Computed values

According to PBE0, Sr4GeSeI2 in P2/m (on the lattice of Sr4GeTeI2) has a calculated E<sub>g</sub>^dir of 1.384 eV.
At the r2SCAN level, FeSi-type PdAl (+2% biaxial strain in (001), no Poisson relaxation) shows an average nearest-neighbour interatomic distance of 2.585 Å, a shortest bond length from Al to its first coordination sphere of 2.585 Å and a d<sub>max</sub> from Al to its first coordination shell of 2.707 Å.
At the HSE06 level, tetragonal BaPt<sub>2</sub>As in I-42d shows an elastic constant C<sub>44</sub> of 9.96 GPa, a Poisson's ratio (Hill) of 0.386, an aggregate compressional wave velocity V<sub>P</sub> of 3.352 km/s, a polycrystalline transverse sound velocity of 1.444 km/s and a θ<sub>D</sub> from the mean sound velocity of 160.5 K.
At the HSE06 level, cubic MgZrIrIn in F-43m (biaxial ε<sub>∥</sub> = -1.5%, (001) plane) shows an atomic volume of 18 Å3/atom.
At the PET-OMAD-S+D3(BJ) (machine-learned potential) level, monoclinic Au<sub>2</sub>HgSiS<sub>2</sub>Se<sub>2</sub> in C2 shows a ΔE<sub>f</sub> of -0.2 eV per atom.
According to HISS, hexagonal ZrCuSn in P6<sub>3</sub>mc has a near-Fermi-level density of states (DOS, window half-width ≈ 0.2 eV) of 0.349 states/eV per atom.
According to PBEsol0, Cs2Na2SeIBr in I4mm has a calculated E<sub>gap</sub> of 3.8 eV.
According to N12-SX, monoclinic Zn<sub>2</sub>Ge<sub>2</sub>P<sub>3</sub>Bi in C2 has a calculated E<sub>g</sub>^dir of 1.368 eV.
At the HISS level, Ba2C2Te in C2/m shows a bulk modulus of 36 GPa.
At the r²SCAN0 level, LiGaS2 in I-42d shows a calculated E<sub>gap</sub> of 5.2 eV. When LiGaS2 (Pna21) is measured, the band gap is 3.93 eV (300 K, optical absorption).
According to HSE06, orthorhombic TaV<sub>2</sub>Si<sub>6</sub> in C222 has a near-Fermi-level density of states (DOS, window half-width ≈ 0.2 eV) of 0.329 states/eV per atom.
According to PET-OMat-S (machine-learned potential), trigonal Ti<sub>2</sub>V<sub>4</sub>CN<sub>5</sub> in P3m1 has an elastic constant C<sub>44</sub> of 166.7 GPa, a Poisson's ratio (Hill) of 0.223, an aggregate compressional wave velocity V<sub>P</sub> of 10.08 km/s, a polycrystalline transverse sound velocity of 6.022 km/s and a θ<sub>D</sub> from the mean sound velocity of 950.9 K.
At the LDA level, orthorhombic In<sub>3</sub>AsS<sub>2</sub> in Immm shows an atomic volume of 21 Å3/atom.
At the PET-OMAD-S (machine-learned potential) level, rhombohedral CuSn<sub>2</sub>Sb in R3m (remark: without LO-TO splitting) shows a maximum zone-center phonon frequency (no LO-TO splitting) of 168 cm^-1.
According to r2SCAN, orthorhombic ordered Cs<sub>0.5</sub>Na<sub>0.5</sub>Li<sub>2</sub>As<sub>0.5</sub>P<sub>0.5</sub> in Pmm2 has an atomic volume of 23 Å3/atom.
At the GAM level, tetragonal Li<sub>2</sub>TlBiO<sub>4</sub> in I-42m (remark: doubtful: it relaxed to a cell whose proportions differ from the given one's by over 8%; without LO-TO splitting) shows a maximum zone-center phonon frequency (no LO-TO splitting) of 445 cm^-1.
According to PBEsol, tetragonal ordered Mg<sub>0.75</sub>Zn<sub>0.25</sub>O in P4/nmm (biaxial ε<sub>∥</sub> = -2.25%, (001) plane) has a lowest zone-center optical phonon frequency (negative if imaginary) of 90.15 cm^-1, a direction-averaged lattice contribution to the thermal conductivity at 300 K of 21.53 W/(m·K), a κ<sub>ph</sub>(300 K) perpendicular to the c axis of 25.66 W/(m·K), a c-axis lattice thermal conductivity at 300 K of 13.25 W/(m·K) and an orientation-averaged phonon thermal conductivity at 300 K for isotopically pure material of 22.63 W/(m·K).
At the PBEsol level, rhombohedral ordered In<sub>0.6</sub>Al<sub>0.4</sub>As<sub>0.2</sub>Sb<sub>0.8</sub> in R3m shows a ΔE<sub>f</sub> of -0.1 eV per atom.
At the evGW@r²SCAN level, hexagonal magnesium nitride chloride in P6<sub>3</sub>/mmc shows a calculated E<sub>g</sub>^dir of 4.557 eV.
According to r2SCAN, rhombohedral ordered SnS<sub>1.75</sub>Se<sub>0.25</sub> in R3m has an atomic volume of 24 Å3/atom.
According to PBEsol, hexagonal thallous phosphate in P6<sub>3</sub> has a ΔE<sub>f</sub> of -1.5 eV per atom.
According to WC, monoclinic ordered Mg<sub>0.5</sub>Cd<sub>0.5</sub>S<sub>0.25</sub>Te<sub>0.75</sub> in Cm has a polycrystalline transverse sound velocity of 1.650 km/s and a θ<sub>D</sub> from the mean sound velocity of 176.6 K.
According to PBEsol, Co3Zn in P4/mmm has an elastic constant C<sub>12</sub> of 101.1 GPa, an elastic constant C<sub>13</sub> of 169.7 GPa, an elastic constant C<sub>33</sub> of 243.7 GPa, an elastic constant C<sub>44</sub> of 135.3 GPa, a largest on-site spin moment of 1.660 Bohr magnetons and a Poisson's ratio (Hill) of 0.309.
At the r2SCAN level, monoclinic KRbIn2As2O in #8 (+1.5% shear strain between [010] and [100]) shows a lowest zone-center optical phonon frequency (negative if imaginary) of 66.24 cm^-1.
At the SevenNet-l3i5 (machine-learned potential) level, tetragonal LaCu<sub>2</sub>GeSi in I4mm shows a ΔE<sub>f</sub> of -0.6 eV per atom.
At the PBEsol+SOC level, cubic TiFeNiAl in F-43m (biaxial ε<sub>∥</sub> = +1.5%, (001) plane) shows a calculated E<sub>gap</sub> of 0.0 eV.
According to PBEsol, rhombohedral Be<sub>3</sub>CdS<sub>2</sub>Se<sub>2</sub> in R3m has a ΔE<sub>f</sub> of -0.8 eV per atom.
At the r2SCAN level, trigonal SrV<sub>2</sub>PdO<sub>8</sub> in P-3 (remark: without LO-TO splitting) shows a maximum zone-center phonon frequency (no LO-TO splitting) of 957 cm^-1.
According to SevenNet-l3i5 (machine-learned potential), tetragonal Sr<sub>2</sub>RuGaN in P4/mmm has a bulk modulus of 48 GPa.
At the GW (G0W0 from HSE06) level, LaScTa2O8 in C2 (-3% biaxial strain in the (100) plane) shows a calculated E<sub>gap</sub> of 5.9 eV.
At the PBEsol level, RbKMgH4 in I4mm (at 20 GPa) shows a calculated E<sub>gap</sub> of 3.5 eV.
At the r2SCAN level, tetragonal SrPtGa<sub>3</sub> in I4mm shows a mass per unit volume of 7.978 g/cm3, an average nearest-neighbour interatomic distance of 2.667 Å, an a of 4.389 Å, a lattice parameter c of 10.63 Å and a mean bond length between the Sr site and its 16 nearest neighbours of 3.397 Å.